Q: What does PBE+D3(BJ) give for Ca2Cu6P5 (I4/mmm, no. 139) ((001) in-plane biaxial strain of +2%)?
A: The density of states within about 0.4 eV of the Fermi level is 0.204 states/eV per atom.

Task: estimate the PBE result for In2CuSn (P3m1, no. 156).
Answer: volume 23.6 Å³ per atom

Task: estimate the PBE result for Sc2AlGa3N6 (Cm) (remark: without LO-TO splitting).
Answer: highest zone-center phonon frequency 671 cm⁻¹

Q: What does PBEsol give for La4CuAlO8 (C2/m, no. 12)?
A: The volume is 13.4 Å³ per atom.

Q: What does LDA give for ordered GeS0.5Se0.5 (R-3m, no. 166) (remark: doubtful: it includes the strain energy of another functional's geometry)?
A: The formation energy is -0.28 eV per atom.

Task: estimate the PBEsol result for anatase TiO2 (I41/amd) (-1% uniaxial strain along [110]).
Answer: volume 11.3 Å³ per atom
Experimentally, unstrained TiO2 (I41/amd) has a volume of 12.01 Å³/atom (diffraction).

Task: estimate the PBE result for 2H-ScCuO2 (+1.6% (0001) biaxial strain, out-of-plane dimension fixed) (remark: without LO-TO splitting).
Answer: highest zone-center phonon frequency 691 cm⁻¹

Task: estimate the PW91 result for rock-salt ScSe (Fm-3m).
Answer: density of states within about 0.2 eV of the Fermi level 0.650 states/eV per atom and mean Fermi velocity 6.195 10⁵ m/s

Task: estimate the r²SCAN result for Ti3CrCN3 (Cm, no. 8) (-3% strain along [001], no Poisson relaxation).
Answer: net magnetic moment 0.21 μB per atom

Q: What does RPBE give for Ge3Si (P-3m1) (+0.8% uniaxial strain along [0001])?
A: The volume is 23.8 Å³ per atom.

Task: estimate the PBE result for Pb3Cu3Sb2WO14 (P321).
Answer: net magnetic moment 0.13 μB per atom

Task: estimate the PBE result for SnSi4C5 (P3m1) (-1% uniaxial strain along [1-100]).
Answer: mean transverse strain 0.163 %

Q: What does r²SCAN give for hcp Fe?
A: The density of states within about 0.2 eV of the Fermi level is 1.130 states/eV per atom and the mean Fermi velocity is 3.821 10⁵ m/s.

Q: What does PBEsol give for Ba3In2O6 (I4/mmm, no. 139) ((100) in-plane biaxial strain of -0.8%) (remark: doubtful)?
A: The hole mass (harmonic mean over directions) is 0.923 m_e.

Task: estimate the r²SCAN result for NiAs-type SnCu (under uniaxial strain of -0.5% in the [0001] direction) (remark: without LO-TO splitting).
Answer: highest zone-center phonon frequency 237 cm⁻¹

Q: What does PBEsol give for K2WO4 (C2/m, no. 12) ((001) in-plane biaxial strain of +0.8%)?
A: The lowest optical phonon at the zone centre (negative if imaginary) is 29.03 cm⁻¹.